Computed values

In4BP3Sb2 (space group R3m)
functional: PET-MAD-S 1.6 (machine-learned potential)
volume: 26 Å³ per atom

trigonal GeTi₃O₈ (space group P312), -3% uniaxial deformation along [0001]
functional: rigid-ion Morse (force field)
remark: doubtful
volume: 22 Å³ per atom

tetragonal TaAl₃ (space group I4/mmm)
functional: MACE-MPA-0 (machine-learned potential)
volume: 16 Å³ per atom

hexagonal Cr₂N, ε_biax = +1.5% in the (0001) plane
functional: PET-OMAD-S (machine-learned potential)
volume: 9 Å³ per atom
measured: unstrained Cr2N (P-31m): volume 9.97 Å³/atom (diffraction)

monoclinic HfTiMo₂Si₄ (space group Pm)
functional: r²SCAN
volume: 15 Å³ per atom

trigonal In₂AlP₂Bi (space group P3m1)
functional: PET-OMAD-S (machine-learned potential)
volume: 27 Å³ per atom

MoNbCN (space group R3m), at 12 GPa
functional: MACE-MPA-0 (machine-learned potential)
volume: 10 Å³ per atom

phi-AgIn₂ (space group I4/mcm)
functional: MACE-MPA-0 (machine-learned potential)
volume: 23 Å³ per atom
measured: volume 22.17 Å³/atom (diffraction)

Zr6NiZn (space group Pm-3)
functional: SevenNet-0 (machine-learned potential)
volume: 20 Å³ per atom

orthorhombic ordered MoS₀.₅Te₁.₅ (space group Imm2), ε_biax = -0.5% in the (010) plane
functional: optB88-vdW
volume: 25 Å³ per atom

Cs2SnBrI5 (space group I4mm), -1.2% biaxial strain in the (001) plane
functional: PBE+D3
volume: 45 Å³ per atom

orthorhombic Mg₂Zn₂SeTe₃ (space group Fmm2)
functional: LDA
volume: 28 Å³ per atom

antifluorite Rb₂S (space group Fm3̄m)
functional: PBE
volume: 40 Å³ per atom
measured: volume 37.31 Å³/atom (diffraction)

trigonal Ti₃Nb₃Al₂C₄ (space group P3m1), +1% uniaxial deformation along [112̄0]
functional: PBEsol
volume: 13 Å³ per atom

orthorhombic MgPb (space group Pmma), ε_biax = -1.5% in the (001) plane
functional: MACE-MPA-0 (machine-learned potential)
volume: 26 Å³ per atom

SnGe3Si2N8 (space group Pm), +0.8% biaxial strain in the (001) plane
functional: CHGNet 0.3.0 (machine-learned potential)
volume: 13 Å³ per atom

1T-TiTe₂ (space group P3̄m1), ε_biax = +1% in the (0001) plane
functional: LDA
volume: 25 Å³ per atom
measured: unstrained TiTe2 (P-3m1): volume 26.76 Å³/atom (diffraction)

trigonal La₂ScIn₉ (space group P3̄m1)
functional: PBEsol
volume: 25 Å³ per atom

trigonal ordered Mg₀.₅Zn₀.₅O (space group P3m1), ε_biax = +3% in the (112̄0) plane
functional: LDA
volume: 12 Å³ per atom

trigonal Bi₂Se (space group P3̄m1)
functional: GFN1-xTB (tight binding)
remark: doubtful: it relaxed to a cell whose proportions differ from the given one's by over 8%
volume: 28 Å³ per atom

orthorhombic IrCu₃ (space group Cmmm), P = 12 GPa
functional: PET-MAD-S 1.6 (machine-learned potential)
volume: 12 Å³ per atom

B2 NiAl (space group Pm3̄m), ε_biax = -1% in the (110) plane
functional: PBEsol
volume: 12 Å³ per atom
measured: unstrained NiAl (Pm-3m): volume 11.96 Å³/atom (diffraction)

trigonal Ge₇C (space group P3m1), ε_biax = -0.8% in the (0001) plane
functional: GFN1-xTB (tight binding)
volume: 21 Å³ per atom

tetragonal Ta₂Se₅ (space group I4/mmm)
functional: PBE
volume: 40 Å³ per atom